Computed values

1. stishovite (silica) [P4$_2$/mnm, no. 136], Ag at the Si position, 1 in 8: B3LYP calculated widest DOS gap near the Fermi level E$_F$ 4.385 eV, calculated occupied-unoccupied gap 0.000 eV [measured: undoped SiO2 (P42/mnm): optical gap 8.75 eV (single crystal, 290 K, optical absorption threshold)]
2. Pt$_2$Pd$_4$GeSi$_2$(110) slab [Amm2, no. 38], 5.2 Å film: r²SCAN electron work function 4.71 eV